Computed values

MgCd2HgSTe3 in Pm
functional: r²SCAN
average volume per atom: 32.3 Å³/atom

K₂AgAuTe₂ in C2/m, monoclinic
functional: HSE06
effective mass of electrons: 0.41 mₑ

FeCo4Ni in P6/mmm
functional: PBEsol
theoretical density: 9.084 g cm⁻³
average nearest-neighbor distance ⟨dNN⟩: 2.311 Å
unit-cell edge length a: 3.915 Å
unit-cell parameter c: 4.823 Å
average nearest-neighbor distance at the 14-coordinate Ni site: 2.543 Å

ZnAs₂Te in R3m, rhombohedral, biaxial ε∥ = -0.5%, (0001) plane
functional: HSE06+D3
average volume per atom: 24.5 Å³/atom

CsY₅S₈ in C2/m, monoclinic, using the CsIn₅S₈ cell parameters
functional: PBEsol
theoretical band gap: 1.71 eV

PbZn₅S₄Te₂ in R3, rhombohedral
functional: PBEsol
effective mass of electrons: 0.29 mₑ

NiRhCu₆ in P4/mmm, tetragonal
functional: r²SCAN
E_f: 0.04 eV atom⁻¹

MoSSe in Cm, monoclinic
functional: r²SCAN+D3(BJ)
average volume per atom: 19.2 Å³/atom

Ti₂Mo₂AgCu₅ in P4mm, tetragonal
functional: r²SCAN+rVV10
theoretical band gap: 0.00 eV

TiInF₆ in R3̄, rhombohedral
functional: PBEsol+SOC
electronic density of states near the Fermi level (within about 0.2 eV): 0.704 states/eV per atom
largest on-site spin moment: 0.799 Bohr magnetons
largest orbital moment magnitude on any atom: 0.069 Bohr magnetons

Ag₃Rh₃Ir₆Al₄ in Cm, monoclinic, 4 GPa
functional: r²SCAN+SOC
electronic density of states near the Fermi level (within about 0.4 eV): 0.774 states/eV per atom

V2Pt2Se7Te in P3m1, spins alternating (10-10) planes
functional: rVV10
average volume per atom: 22.6 Å³/atom

H2CdF4 in C2/m, at 5 GPa
functional: LDA
effective mass of electrons: 0.46 mₑ

Co₃Al₂Se₆ in R3, rhombohedral, ferromagnetic alignment
functional: WC
electronic density of states near the Fermi level (within about 0.4 eV): 0.706 states/eV per atom
spin polarisation of the electronic states near the Fermi level: -20.26 %
largest on-site spin moment: 1.312 Bohr magnetons

Cu4Rh2NiAl7 in C2/m
functional: r²SCAN
theoretical density: 6.528 g cm⁻³
average nearest-neighbor distance ⟨dNN⟩: 2.521 Å
unit-cell edge length a: 12.84 Å
lattice constant b: 4.111 Å
unit-cell parameter c: 8.762 Å
angle β between the conventional lattice vectors a and c: 128.9 °

ZrTa₂TiO₈ in P2/m, monoclinic, 7.5 GPa
functional: PBEsol
remark: doubtful
average volume per atom: 11.4 Å³/atom

ilmenite-type ZnSiO3 in R-3, +1.2% uniaxial strain along [0001]
functional: PBEsol
effective mass of electrons: 0.34 mₑ

Hg₂Cd₂S₃Se in Pmm2, orthorhombic
functional: r²SCAN
harmonic average of the effective mass of holes over crystal directions: 0.155 mₑ
median optical transition energy: 4.285 eV

Co₃Pt₂Al₃ in R3̄m, rhombohedral, using the Co₃Pt₂Ni₃ cell parameters
functional: HSE06
theoretical band gap: 0.00 eV

MoPd₄Ag in Pmmm, orthorhombic
functional: optPBE-vdW
average volume per atom: 15.8 Å³/atom

Fe₃Al₂B₂ in Cmmm, orthorhombic
functional: MACE-MPA-0 (machine-learned potential)
remark: without LO-TO splitting
maximum zone-center phonon frequency (no LO-TO splitting): 869 cm⁻¹

ZrTeSe₂ in Pm, monoclinic
functional: r²SCAN+D3(BJ)
average distance from the Se site to the atoms in its nearest-neighbour shell: 2.742 Å

PtMoO₄ in P2/c, monoclinic
functional: PET-OMat-S (machine-learned potential)
lowest ω_opt(Γ) (< 0 if imaginary): 155.4 cm⁻¹

cubic spinel MgV₂O₄
functional: PBEsol+DMFT
remark: not the ground state
largest persistent d-electron local moment in the paramagnet: 1.914 Bohr magnetons
largest instantaneous d-electron local moment: 2.139 Bohr magnetons

YbPd3B in Pm-3m
functional: HSE06
average volume per atom: 15.8 Å³/atom
experiment: volume = 13.66 Å³/atom (diffraction)

Cu₄Zr₂Te₅S in Cm, monoclinic
functional: HSE06
average volume per atom: 24.5 Å³/atom

Pd₃Ag₂Cu₂ in C2/m, monoclinic
functional: EAM (force field)
average volume per atom: 14.7 Å³/atom

AgLi₂IrH₆ in P3̄m1, trigonal
functional: vdW-DF2
average volume per atom: 11.7 Å³/atom

Pb₃Nb₂TiO₉ in P3̄m1, trigonal
functional: WC
electronic density of states near the Fermi level (within about 0.4 eV): 0.320 states/eV per atom

Fe₅WSi₄ in P4/mmm, tetragonal
functional: HSE06
theoretical band gap: 0.00 eV

B2 RuGa in Pm-3m, +0.75% biaxial strain in the (001) plane
functional: PET-OMAD-S (machine-learned potential)
strain energy: 1.331 meV/atom
mean in-plane stress σ∥ (positive = tensile): 2.093 GPa

Ti4Nb4Ta4CoCu3 in P-43m
functional: r²SCAN
net spin moment: 0.06 μB/atom